Q: What does PBE+D3(BJ)-ATM give for NbAg3Se4 (P-43m, cubic)?
A: The volume per atom is 28.4 Å3/atom.

Q: What does DFT (PBEsol) give for TaZrSi2 (P21/m, monoclinic) (ε_[001] = -2.4%, uniaxial)?
A: The volume per atom is 15.9 Å3/atom.

Q: What does DFT-LDA give for Zn5Mg2S6Se (R3m, rhombohedral)?
A: The volume per atom is 20.1 Å3/atom.

Task: estimate the DFT (PBEsol) result for zinc telluride (P63mc, hexagonal).
Answer: volume per atom 27.8 Å3/atom
When ZnTe (F-43m) is measured, the volume is 28.08 Å³/atom (diffraction).

Q: What does DFT (PBE) give for Ni9SrP5 (P63/mmc, hexagonal)?
A: The volume per atom is 13.2 Å3/atom.

Task: estimate the GFN1-xTB (tight binding) result for TiO2 (Fd-3m) (-1.5% biaxial strain in the (001) plane).
Answer: volume per atom 21.0 Å3/atom
In experiments on unstrained TiO2 (P42/mnm), the volume is 10.41 Å³/atom (diffraction).

Q: What does CHGNet 0.3.0 (machine-learned potential) give for Cd5SeTe4 (I4/mmm, tetragonal) (at a pressure of 3 GPa)?
A: The volume per atom is 26.9 Å3/atom.

Task: estimate the PET-OMat-S (machine-learned potential) result for zinc-blende mercury(II) telluride.
Answer: volume per atom 37.1 Å3/atom
In experiments on it, the volume is 33.70 Å³/atom (diffraction).

Task: estimate the CHGNet 0.3.0 (machine-learned potential) result for BiAlSr2O6 (Fm-3m, cubic).
Answer: volume per atom 13.1 Å3/atom

Task: estimate the DFT (PBE) result for MoW (Cmmm, orthorhombic) (ε_[001] = +1.6%, uniaxial).
Answer: volume per atom 16.1 Å3/atom

Q: What does MACE-MPA-0 (machine-learned potential) give for germanium(II) sulfide (P63mc, hexagonal) (at a pressure of 2 GPa)?
A: The volume per atom is 24.4 Å3/atom.
In the lab, GeS (Pnma) at ambient pressure shows a volume of 20.48 Å³/atom (diffraction).

Task: estimate the optB88-vdW result for C15 NaPt2 (Fd-3m).
Answer: volume per atom 18.1 Å3/atom
Experimentally, it has a volume of 17.45 Å³/atom (diffraction).

Task: estimate the DFT (r2SCAN) result for HfSi5N8 (Pm, monoclinic).
Answer: volume per atom 11.4 Å3/atom

Q: What does rigid-ion Morse (force field) give for Ba2ZrTiO6 (Amm2) (+3% biaxial strain in the (001) plane) (remark: doubtful)?
A: The volume per atom is 14.4 Å3/atom.

Q: What does GFN1-xTB (tight binding) give for Co4GeSi3 (R3, rhombohedral) (at a pressure of 4.5 GPa)?
A: The volume per atom is 11.3 Å3/atom.

Task: estimate the DFT (r2SCAN) result for LiLaRu2O6 (Imm2).
Answer: volume per atom 11.4 Å3/atom

Q: What does DFT (r2SCAN) give for BiZrBaNaO6 (P4/nmm, tetragonal)?
A: The volume per atom is 14.5 Å3/atom.

Task: estimate the DFT (PBEsol) result for zirconium disulphide (Fd-3m, cubic).
Answer: volume per atom 22.7 Å3/atom

Q: What does r2SCAN+rVV10 give for ReSSe (P-3m1)?
A: The volume per atom is 18.9 Å3/atom.

Q: What does rev-vdW-DF2 give for CdSnSe2 (P4mm, tetragonal)?
A: The volume per atom is 27.1 Å3/atom.

Q: What does PET-OMat-S (machine-learned potential) give for TaVO5 (P21/m) (-0.5% uniaxial strain along [100])?
A: The volume per atom is 13.3 Å3/atom.
In the lab, unstrained TaVO5 (Pnma) shows a volume of 16.19 Å³/atom (diffraction).

Task: estimate the GFN1-xTB (tight binding) result for zinc-blende BP (F-43m) (+2.4% biaxial strain in the (110) plane).
Answer: volume per atom 12.5 Å3/atom
In the lab, unstrained BP (F-43m) shows a volume of 11.77 Å³/atom (diffraction).

Q: What does rev-vdW-DF2 give for TaWSe2Te2 (P3m1, trigonal)?
A: The volume per atom is 23.7 Å3/atom.

Task: estimate the rev-vdW-DF2 result for boron monoarsenide (P63/mmc, hexagonal) (ε_[11-20] = +1.5%, uniaxial).
Answer: volume per atom 18.7 Å3/atom
Experiment gives unstrained BAs (F-43m) a volume of 13.63 Å³/atom (diffraction).